Computed values

When NbGaCs4Br12 in R-3m, rhombohedral is calculated with SevenNet-l3i5 (machine-learned potential), the lowest q = 0 optical phonon frequency ν_opt (minus sign if imaginary) is 14.21 cm-1.
We ran DFT (PBEsol) on AlGa3N4 in Pm, monoclinic (under biaxial strain of +2% in the (001) plane, other dimensions fixed) and found that its E_strain is 12.23 meV/atom and its ⟨σ∥⟩ (tension positive) is 8.581 GPa.
We ran DFT (PBEsol) on cubic strontium titanate and found that its cell length a is 3.896 Å, its ρ_calc is 5.153 g/cm³ and its mean nearest-neighbor separation is 2.109 Å. Experiment gives it a = 3.9 Å (cubic) and a density of 5.116 g/cm³ (cubic perovskite, X-ray density).
When Zr3O in R-3c, rhombohedral is calculated with DFT (r2SCAN), the heat of formation is -1.53 eV atom⁻¹.
When TiZrO2 in P-6, hexagonal is calculated with SevenNet-l3i5 (machine-learned potential), the Hill-averaged shear modulus GH is 83.60 GPa, the Young's modulus (Voigt–Reuss–Hill average) is 220.1 GPa, the elastic modulus C11 is 280.7 GPa, the elastic modulus C12 is 169.5 GPa, the elastic modulus C13 is 131.2 GPa and the elastic modulus C33 is 381.1 GPa.
When BaNi2P2 in I4/mmm (-2% biaxial strain in the (001) plane) is calculated with DFT (PBE), the strain along the (001) plane normal is 2.448 %.
We ran DFT (LDA) on Si3GeSn2 in Imm2, orthorhombic and found that its Debye temperature (elastic) is 356.9 K.
When Ge3Si3N8 in Pm (+1% uniaxial strain along [001]) is calculated with MACE-MPA-0 (machine-learned potential), the E_strain is 0.898 meV/atom and the stress along the uniaxial loading direction (positive for tension) is 2.485 GPa.
We ran DFT (PBE) on InMgP2C2 in Pmm2, orthorhombic and found that its calculated electronic band gap is 0.00 eV.
When Sn2CuAgNi4 in R-3m, rhombohedral (+0.8% equibiaxial strain in (0001)) is calculated with DFT (LDA), the N(E) within ~0.2 eV of EF is 0.582 states/eV per atom.
We ran DFT (PBE) on beta-Ge3N4 in P63/m (-1% biaxial strain in the (0001) plane) and found that its cell length a is 8.076 Å, its lattice constant c is 3.139 Å, its ρ_calc is 5.131 g/cm³, its mean nearest-neighbor separation is 1.851 Å, its smallest first-neighbour distance of nitrogen is 1.846 Å and its longest N bond length in the first coordination shell is 1.860 Å. In experiments on unstrained Ge3N4 (P63/m), a = 8.038, c = 3.074 Å (powder). In experiments on unstrained Ge3N4 (hexagonal), the density is 5.25 g/cm³ (powder, 298 K).
When Li2AgIn in Fm-3m is calculated with PET-OMAD-S (machine-learned potential), the bulk modulus B is 42 GPa.
We ran DFT (PBE) on ZrHfSi2 in Pmc21, orthorhombic (+0.8% equibiaxial strain in (010)) and found that its longest Hf bond length in the first coordination shell is 2.921 Å and its strain along the (010) plane normal is -0.415 %.
When AgCuNiSn in R3m (at 20 GPa) is calculated with MACE-MPA-0 (machine-learned potential), the mean atomic volume is 13.7 Å³/atom.
When Rh5Sc in P6/mmm, hexagonal is calculated with MACE-MPA-0 (machine-learned potential), the elastic modulus C44 is 54.81 GPa, the νH is 0.336, the longitudinal sound velocity vl (polycrystalline) is 5.220 km/s, the shear sound speed (polycrystalline) is 2.594 km/s and the Debye temperature (elastic) is 339.4 K.
We ran PET-OMat-S (machine-learned potential) on WNbIr2Co4 in Amm2 and found that its heat of formation is -0.25 eV atom⁻¹.
When NbSi7C4Ge4 in P3m1 is calculated with DFT (PBE), the N(E) within ~0.4 eV of EF is 0.319 states/eV per atom.
We ran DFT (PBE) on YMgNa3Se4 in P-43m, cubic (remark: without LO-TO splitting) and found that its highest-frequency Γ mode without LO–TO splitting is 274 cm-1.
When GaIn2As3 in P3m1 is calculated with PBEsol+D3(BJ), the mean atomic volume is 25.7 Å³/atom.
When MnAs2O6 in P-31m is calculated with PET-OMat-S (machine-learned potential), the elastic modulus C44 is 41.03 GPa, the νH is 0.286, the longitudinal sound velocity vl (polycrystalline) is 6.558 km/s, the shear sound speed (polycrystalline) is 3.590 km/s and the Debye temperature (elastic) is 536.2 K.
We ran DFT (PBE) on Cs2FI in R-3m, rhombohedral (external pressure of 3 GPa) and found that its εs is 6.4.
We ran SCAN on SiSeH2 in P4/mmm, tetragonal (at the lattice parameters of SiTeH2) and found that its calculated electronic band gap is 0.00 eV.
When pirquitasite (silver zinc tin sulfide) in I-4, tetragonal is calculated with DFT (PBEsol), the mean atomic volume is 22.3 Å³/atom.
When wurtzite InN in P63mc is calculated with DFT (r2SCAN), the mean atomic volume is 15.6 Å³/atom. Experimentally, it has a volume of 15.39 Å³/atom (diffraction).
When a sheet of NbSe2 (+1% biaxial strain in its plane) is calculated with PET-OMat-S (machine-learned potential), the lowest q = 0 optical phonon frequency ν_opt (minus sign if imaginary) is 121.6 cm-1.
We ran MACE-MPA-0 (machine-learned potential) on rock-salt MgSe in Fm-3m (+2.4% biaxial strain in the (111) plane) and found that its E_strain is 9.567 meV/atom and its ⟨σ∥⟩ (tension positive) is 2.953 GPa.
We ran DFT (PBEsol) on ZnCdTe2 in R3m, rhombohedral ([1-100], [0001] shear strain component = +3.6%) and found that its E_strain is 1.950 meV/atom and its shearing stress is 0.552 GPa.
When silver aluminate in R3m, rhombohedral (external pressure of 4.5 GPa) is calculated with DFT (PBE), the cell length a is 2.869 Å, the lattice constant c is 18.22 Å, the ρ_calc is 6.398 g/cm³, the mean nearest-neighbor separation is 1.980 Å, the smallest first-neighbour distance of aluminum is 1.906 Å and the longest Al bond length in the first coordination shell is 1.943 Å.
When sodium orthoantimonate in P-43n, cubic is calculated with DFT (r2SCAN), the mean atomic volume is 14.9 Å³/atom. In experiments on Na3SbO4 (P2/c), the volume is 12.21 Å³/atom (diffraction).
When Ba2PbGeF12 in C2/m (-3% uniaxial strain along [010]) is calculated with PW91, the CBM effective mass is 1.33 m_0.
When ZnTi in R-3m, rhombohedral is calculated with DFT (PBE), the shear sound speed (polycrystalline) is 2.693 km/s and the Debye temperature (elastic) is 355.6 K.
When eta2-CuAl is calculated with DFT (LDA), the N(E) within ~0.2 eV of EF is 0.203 states/eV per atom.